## ordered W0.6Mo0.4Si2(100) surface (C2/m, no. 12), 8.3 Å film
DFT (PBE) results
density of states within about 0.2 eV of the Fermi level: 0.451 states/eV per atom

## TiW4 (C2/m)
DFT (PBEsol) results
density of states within about 0.2 eV of the Fermi level: 0.615 states/eV per atom

## TaSTe (R3m), sheet, 3 layers
DFT-LDA results
density of states within about 0.2 eV of the Fermi level: 0.738 states/eV per atom

## BaAl4 (I4/mmm), (100) surface, 6.8 Å film
DFT (PBEsol) results
density of states within about 0.2 eV of the Fermi level: 0.634 states/eV per atom

## AgPb(110) surface (Pm-3m, no. 221), 15.5 Å film
WC results
density of states within about 0.2 eV of the Fermi level: 0.463 states/eV per atom

## WGeSi (I4mm, no. 107)
DFT (PBE) results
density of states within about 0.2 eV of the Fermi level: 0.147 states/eV per atom
mean Fermi velocity: 5.059 10⁵ m/s

## ordered MoSi0.5Ge0.5(100) surface (P2_1, no. 4), 4.9 Å film
DFT (PBEsol) results
density of states within about 0.2 eV of the Fermi level: 0.680 states/eV per atom

## HfNbCN(11-20) surface (P3m1, no. 156), 7.7 Å film
DFT (PBEsol) results
density of states within about 0.2 eV of the Fermi level: 0.624 states/eV per atom

## fcc Ni
DFT (PBE) results
density of states within about 0.2 eV of the Fermi level: 1.608 states/eV per atom
mean Fermi velocity: 2.947 10⁵ m/s
spin polarisation near the Fermi level: -79.35 %
largest spin moment on one atom: 0.677 μB
lab value: ordered moment 0.6 μB (fcc, for Ni, 0 K, neutron diffraction)

## CaBGeP(100) surface (P4/nmm, no. 129), 6.0 Å film
DFT-LDA results
remark: doubtful
density of states within about 0.2 eV of the Fermi level: 0.550 states/eV per atom

## Cu3Au-type HfRh3
AM05 results
density of states within about 0.2 eV of the Fermi level: 0.926 states/eV per atom
mean Fermi velocity: 4.138 10⁵ m/s

## TaSe2 (P6_3/mmc, no. 194)
PBE+D3(BJ) results
density of states within about 0.2 eV of the Fermi level: 0.817 states/eV per atom

## LaAu (Pm-3m), (110) surface, 21.0 Å film
DFT (PBE) results
density of states within about 0.2 eV of the Fermi level: 0.925 states/eV per atom

## Pt (Fm-3m)
DFT (PBE) results
density of states within about 0.2 eV of the Fermi level: 1.870 states/eV per atom
mean Fermi velocity: 4.132 10⁵ m/s

## ullmannite NiSbS(001) surface, 6.0 Å film
DFT (PBE) results
density of states within about 0.2 eV of the Fermi level: 0.698 states/eV per atom

## rock-salt GeC(001) surface, 10.9 Å film
DFT-LDA results
remark: doubtful
density of states within about 0.2 eV of the Fermi level: 0.342 states/eV per atom

## Au2CuSn(110) surface (P4mm, no. 99), 5.0 Å film
DFT (PBEsol) results
density of states within about 0.2 eV of the Fermi level: 0.489 states/eV per atom

## CuIn4(110) surface (Ccce, no. 68), 8.2 Å film
DFT-LDA results
density of states within about 0.2 eV of the Fermi level: 0.478 states/eV per atom

## WC-type VN(11-20) surface, 8.1 Å film
DFT (PBE) results
density of states within about 0.2 eV of the Fermi level: 0.621 states/eV per atom

## RuNiAl2 (P4/mmm)
AM05 results
density of states within about 0.2 eV of the Fermi level: 0.353 states/eV per atom
mean Fermi velocity: 5.304 10⁵ m/s

## LuH2, (111) slab, about 14 Å thick, with I for the outermost H
r2SCAN+D3(BJ) results
density of states within about 0.2 eV of the Fermi level: 0.135 states/eV per atom

## TiSnS4 (C2/m, no. 12), 2D slab, 1 layer
PBE+D3(BJ) results
density of states within about 0.2 eV of the Fermi level: 0.122 states/eV per atom

## ThCr2Si2-type LaCo2P2
DFT (PBEsol) results
density of states within about 0.2 eV of the Fermi level: 0.748 states/eV per atom
spin polarisation near the Fermi level: 37.11 %
largest spin moment on one atom: 0.398 μB
lab value: ordered moment 0.44 μB (tetragonal ThCr2Si2-type, for Co, neutron powder diffraction)

## AlRu, (110) film, about 8 Å thick
PW91 results
density of states within about 0.2 eV of the Fermi level: 0.864 states/eV per atom

## delta-WN (P-6m2, no. 187)
PW91 results
density of states within about 0.2 eV of the Fermi level: 0.494 states/eV per atom
mean Fermi velocity: 7.250 10⁵ m/s

## ordered W0.5Mo0.5Si2(110) surface (Cmme, no. 67), 3.9 Å film
WC results
density of states within about 0.2 eV of the Fermi level: 0.519 states/eV per atom

## NiAs-type AuSn(10-10) surface, 15.3 Å film
DFT (r2SCAN) results
density of states within about 0.2 eV of the Fermi level: 0.415 states/eV per atom

## Nb5Se2S2 (C2/m, no. 12)
WC results
density of states within about 0.2 eV of the Fermi level: 0.525 states/eV per atom

## bcc Cr(110) surface, 8.0 Å film
DFT (PBE) results
remark: doubtful
density of states within about 0.2 eV of the Fermi level: 1.110 states/eV per atom

## YSn3(111) surface (Pm-3m, no. 221), 10.6 Å film
r2SCAN+rVV10 results
remark: doubtful
density of states within about 0.2 eV of the Fermi level: 0.548 states/eV per atom

## B31 NiSi(001) surface, 5.6 Å film
r2SCAN+rVV10 results
density of states within about 0.2 eV of the Fermi level: 0.630 states/eV per atom

## Fe4Co (I4/mmm, no. 139)
r2SCAN+rVV10 results
density of states within about 0.2 eV of the Fermi level: 0.389 states/eV per atom
spin polarisation near the Fermi level: -39.71 %
largest spin moment on one atom: 2.781 μB